1. 1T-hafnium ditelluride: r²SCAN+rVV10 formation energy -0.98 eV atom⁻¹
2. cubic Hf$_3$GeO$_8$ [P-43m, #215]: r²SCAN formation energy -3.30 eV atom⁻¹
3. cubic KSmB$_{12}$ [Fm-3m, #225]: GGA-PBEsol formation energy -0.30 eV atom⁻¹
4. BaSb3O6 [R-3]: r²SCAN formation energy -1.60 eV atom⁻¹
5. C14 ZrAl2 [P63/mmc]: revTPSS formation energy -0.57 eV atom⁻¹ [measured: formation enthalpy = -168.9 kJ/mol (C14 Laves, MgZn2 type (hP12), 298 K, solution calorimetry in liquid Al)]
6. orthorhombic Ba$_2$PdSn$_3$ [Fmmm, #69]: r²SCAN formation energy -0.76 eV atom⁻¹
7. orthorhombic Sr$_3$Ga$_8$ [Immm, #71]: r²SCAN formation energy -0.54 eV atom⁻¹
8. hexagonal MgZr$_5$In$_3$ [P6$_3$/mcm, #193]: r²SCAN formation energy -0.33 eV atom⁻¹